Simulation summary

[PBEsol] CuSn (space group P6/mmm), +2.4% biaxial strain in the (0001) plane, other dimensions held: density of states within about 0.2 eV of the Fermi level = 0.411 states/eV per atom, energy relative to the unstrained cell = 11.81 meV/atom, mean in-plane stress, positive in tension = 4.097 GPa
[PBE] AlGaTi2 (space group Cmmm), under uniaxial strain of +1.5% in the [010] direction: lowest optical phonon at the zone centre (negative if imaginary) = 132.6 cm⁻¹
[r2SCAN] Hf3TiNb2N6 (space group P-3m1), +0.75% biaxial strain in the (0001) plane: lattice constant a = 3.167 Å, lattice constant c = 15.27 Å, density = 10.68 g/cm³, mean distance to the nearest neighbour = 2.215 Å, shortest distance from N to its first shell of neighbours = 2.204 Å, longest distance from N to its first shell of neighbours = 2.268 Å
[PET-OMat-S (machine-learned potential)] GeTiO4 (space group F-43m), on the lattice of GeSiO4: elastic constant C11 = 193.5 GPa, elastic constant C12 = 205.3 GPa, elastic constant C44 = -3.94 GPa
[HSE06@PBE] boron arsenide, freestanding sheet: calculated smallest direct gap = 1.187 eV
[PET-OMat-S (machine-learned potential)] HfN6Zr5 (space group P2/m) (remark: without LO-TO splitting): highest zone-center phonon = 495 cm⁻¹
[LDA] Pb2SeTe (space group R-3m), +1% (0001) biaxial strain: volume = 30 Å³ per atom
[PBE] AuCuSn8 (space group C222), under uniaxial strain of +0.8% in the [010] direction: energy relative to the unstrained cell = 0.212 meV/atom, uniaxial stress, positive in tension = 0.206 GPa
[r2SCAN+rVV10] AsEuFe2P (space group I4mm), uniaxial ε_[100] = -2.4%, ε⊥ = 0 (remark: doubtful): density of states within about 0.2 eV of the Fermi level = 0.826 states/eV per atom, spin polarisation near the Fermi level = 28.31 %
[CHGNet 0.3.0 (machine-learned potential)] AlNi4Ti (space group F-43m), -0.8% (001) biaxial strain: energy relative to the unstrained cell = 0.916 meV/atom, mean in-plane stress, positive in tension = -1.505 GPa
[r2SCAN+D3(BJ)] MoN (space group I4/mmm): volume = 11 Å³ per atom; vs experiment: MoN (P63mc): volume = 10.01 Å³/atom (diffraction)
[r2SCAN] Hf3N4Ti (space group Pm-3m), (111) in-plane biaxial strain of +2%, no out-of-plane cell relaxation: calculated band gap = 0.0 eV